Computed values

HfSi₂ in Fddd, (100)-oriented surface, 6.3 Å slab by DFT (PBE) => work function 3.82 eV; vs measured: HfSi2 (Cmcm): work function = 4.51 eV (298 K)
Y₄C₄I₃Br, sheet by DFT (PBE) (remark: doubtful) => density of states within about 0.4 eV of the Fermi level 0.243 states/eV per atom
Zn₄Mg₂S₃Te₃ in Cm, (010)-oriented surface, 12.4 Å slab by r2SCAN meta-GGA => electron affinity 3.45 eV
Ge₃Si₃N₈ in Imm2, neutral vacant N site (site 2 of 4), vs. pure elements, 28 atoms/cell by revPBE (remark: doubtful: it includes the strain energy of another functional's geometry) => defect formation energy 2.40 eV
W₃Ge₂Si₄ in C2/m, (100)-oriented surface, 6.0 Å slab by DFT (PBEsol) => work function 5.00 eV
stage-1 LiC₆, (10-10)-oriented surface, 7.5 Å slab by DFT (PBEsol) => density of states within about 0.2 eV of the Fermi level 0.310 states/eV per atom
InScN₂ in Pmm2, neutral vacant N site (site 2 of 6), 24-atom simulation cell by TPSS => calculated widest gap near the Fermi level 0.947 eV, calculated gap between filled and empty levels 0.000 eV
CuSnO₂ in P4mm, sheet, layer count 2 by r2SCAN+SOC (remark: doubtful) => density of states within about 0.2 eV of the Fermi level 0.246 states/eV per atom
CoAuSi4 in R-3m by DFT (PBE) => density of states within about 0.2 eV of the Fermi level 0.359 states/eV per atom
Cd₂KCsCl₆ in Fm-3m by revPBE+D3(BJ) (remark: doubtful) => hole mass (harmonic mean over directions) 0.643 m_e
RuIrO₄ in Cmmm by SevenNet-l3i5 (machine-learned potential) => volume 11.0 Å³/atom
TlNiFeS₂ in I-4m2 by SCAN (remark: not the ground state) => density of states within about 0.4 eV of the Fermi level 0.673 states/eV per atom, spin polarisation near the Fermi level -0.23 %, largest spin moment on one atom 2.725 μB
Zn₅SSe₂Te₂ in Cm by DFT (PBE) => energy of formation -0.60 eV/atom
ε-GaSe, sheet, 1L by PBE+D3(BJ) => electron affinity 3.80 eV; vs measured: GaSe (phase not stated): electron affinity = 3.35 eV
Li₃PS₂Se₂ in Fmm2 by DFT (PBE) => lowest optical phonon at the zone centre (negative if imaginary) 70.85 cm⁻¹
Ga₂GeSiO₇ in Cm, (010)-oriented surface, 8.1 Å slab by HSE06@PBE => calculated smallest direct gap 3.673 eV
PbBaSO₅ in Cm by PBE0@PBE => calculated band gap 5.58 eV
GeSi₂N₄ in Cc, neutral vacant N site (site 2 of 4), vs. pure elements, 28 atoms/cell by MACE-MPA-0 (machine-learned potential) => defect formation energy 2.46 eV
CdPbTe₂ in R-3m, (11-20)-oriented surface, 9.0 Å slab by DFT (PBE) => surface energy 0.14 J/m2
Sr₄As₂O in I4/mmm by DFT (PBE) => lattice constant a 4.872 Å, lattice constant c 16.44 Å, density 4.393 g/cm³, mean distance to the nearest neighbour 2.754 Å, shortest distance between two atoms 2.436 Å; vs measured: a = 4.831 Å
Sb₂STe₂ in R3m by BLYP (remark: doubtful: the k-points may have missed a band edge, or a crossing of bands) => calculated band gap 0.43 eV
TiO2(B) in C2/m, (100) surface, 17.3 Å film by HSE06 hybrid DFT => electron affinity 4.09 eV; vs measured: TiO2 (phase not stated): electron affinity = 4.1 eV (from conduction band minimum versus vacuum)
Pb₄Te₃Se in Pm-3m by DFT-LDA => volume 30.8 Å³/atom
Hg₃CdI₅Br₃ in Pmm2 by DFT-LDA => mean electron mass 0.18 m_e
GeSb4Te4 in P-3m1, Bi substituting for Sb (6-fold site), 1 in 16 by PET-OMAD-S (machine-learned potential) => substitution energy -0.23 eV
Ge₇Si₅ in C2 by PET-OMat-S (machine-learned potential) => bulk modulus 70 GPa
CoCuSi2 in Pmc21 by DFT (PBEsol) => volume 12.3 Å³/atom
cubic GaAs, (110)-oriented surface, 4.1 Å slab by PBEsol+D3(BJ)+SOC => ionization energy 5.29 eV; vs measured: ionisation energy = 5.4 eV (single crystal, (110) face, cleaved surface, photoelectric yield spectra)
GaScN₂ in Pmmn, neutral N on the Ga site, vs. pure elements, 32 atoms/cell by DFT (PBE) => defect formation energy 4.88 eV
Cu₄CdMg in I-4m2 by r2SCAN meta-GGA => calculated band gap 0.00 eV
stannite SnHgCu₂Se₄, neutral vacant Cu site, vs. pure elements, 32 atoms/cell by r2SCAN meta-GGA => defect formation energy 0.50 eV
NiCu9 in P-6m2 by DFT (PBEsol) => density of states within about 0.4 eV of the Fermi level 0.451 states/eV per atom, largest spin moment on one atom 0.105 μB